DFT results

formula & space group & case & theory & remark & result & lab value \\
\hline
BaW2O6(TeO3) & Pnma & - & r2SCAN & - & crystal density 6.65 g/cm^3; E_compound − E_competing phases -8 meV per atom; crystal binding energy relative to isolated atoms 5.81 eV atom⁻¹ & - \\
La2GeS & R-3m & - & HSE06 & - & calculated bandgap 0.00 eV & - \\
orthorhombic Cu2AgPS4 & #31 & - & r2SCAN & - & ΔEf -0.34 eV atom⁻¹ & - \\
ThMo2Si2C & P4/mmm & - & r2SCAN & - & bulk elastic modulus 199 GPa & - \\
monoclinic HfCu2Ba2S5 & #12 & neutral Hf vacancy defect (Vac_Hf) & r2SCAN & - & change in net magnetic moment per vacancy 2.39 Bohr magnetons & - \\
monoclinic Sn3Ba2O8 & #12 & - & r2SCAN & - & shear modulus 37 GPa; modulus of elasticity 100 GPa & - \\
trigonal Sn5Li13 & #164 & - & a learned potential, on slabs that it relaxed and DFT didn't & - & mean surface energy γ of the equilibrium morphology (slabs relaxed by ML force field, not by DFT) 0.69 J m⁻²; Wulff area fraction of the main facet family from slabs relaxed with a machine-learning potential but not with DFT 38 %; flatness of the equilibrium crystal shape from slabs relaxed with a machine-learning potential rather than DFT 1.109; Wulff shape elongation (MLIP-relaxed slabs, no DFT relaxation) 1; Wulff particle sphericity Ψ (surface slabs relaxed by a machine-learning force field, not DFT) 0.92 & - \\
Sc6S5 & C2/m & (131) surface & r²SCAN+rVV10 & - & WF 2.87 eV & - \\
Er5Sc2Pd2Te2 & Imm2 & - & r2SCAN & - & shear modulus 32 GPa; modulus of elasticity 85 GPa & - \\
LaMn2P2 & I4/mmm & - & r2SCAN & - & maximum atomic magnetic moment μ_max 3.48 Bohr magnetons; μ_0M_s 0.00 T; spin polarization ratio at the Fermi energy (absolute value) 0.00 %; energy of the lowest non-ferromagnetic order relative to the ferromagnetic state -202 meV per magnetic atom & - \\
V6MnGa & R-3m & (10-11) surface & r2SCAN & - & surface energy per unit area 2.53 J m⁻² & - \\
monoclinic Nb3LaO9 & #12 & - & HSE06 & - & magnetic moment 0.00 μ_B/atom & - \\
tetragonal Zn3Pd4Ti(114) & #139 & - & RPBE & on (114), C next to Ti, H to Pd and Ti & RPBE energy barrier for dissociative chemisorption of CH4(g) 1.02 eV; ETS for CH4 dissociation in RPBE 1.02 eV; RPBE dissociative adsorption energy of CH4 (adjacent fragments) 0.51 eV & - \\
Bi7Al16TaSe32 & I4 & - & HSEsol & - & cell volume per atom 27.2 Å3/atom & - \\
triclinic CuC3N7H4 & #2 & - & r²SCAN+rVV10 & - & cell volume per atom 10.8 Å3/atom & volume = 11.46 Å³/atom (173 K, diffraction) \\
cubic Al2Nb3N & #213 & neutral N vacancy defect (Vac_N), N-rich & r2SCAN & - & formation enthalpy 3.35 eV & - \\